Hf2MnAl3 [R-3m] by DFT (r2SCAN) → enthalpy of formation -0.48 eV/atom
Hf3Ti3C2N3 [Cm, monoclinic] by DFT (r2SCAN) → enthalpy of formation -1.50 eV/atom
β-gallium(II) sulfide [P63/mmc, hexagonal] by DFT (r2SCAN) → enthalpy of formation -0.78 eV/atom [experiment: formation enthalpy -210 kJ/mol (298 K, thermochemical tables)]
W9PoO28(O2) [P-1] by r2SCAN+U → enthalpy of formation -2.00 eV/atom
Lu2Ru [I4/mmm, tetragonal] by DFT (r2SCAN) → enthalpy of formation -0.44 eV/atom
Cs3Ga2AlTe6 [I-4m2] by r2SCAN+rVV10 → enthalpy of formation -0.86 eV/atom
Mn5Rh4Au4Sn [Pmmn] by DFT (r2SCAN) → enthalpy of formation -0.40 eV/atom
YZr2VO8 [I-4] by DFT (r2SCAN) → enthalpy of formation -3.44 eV/atom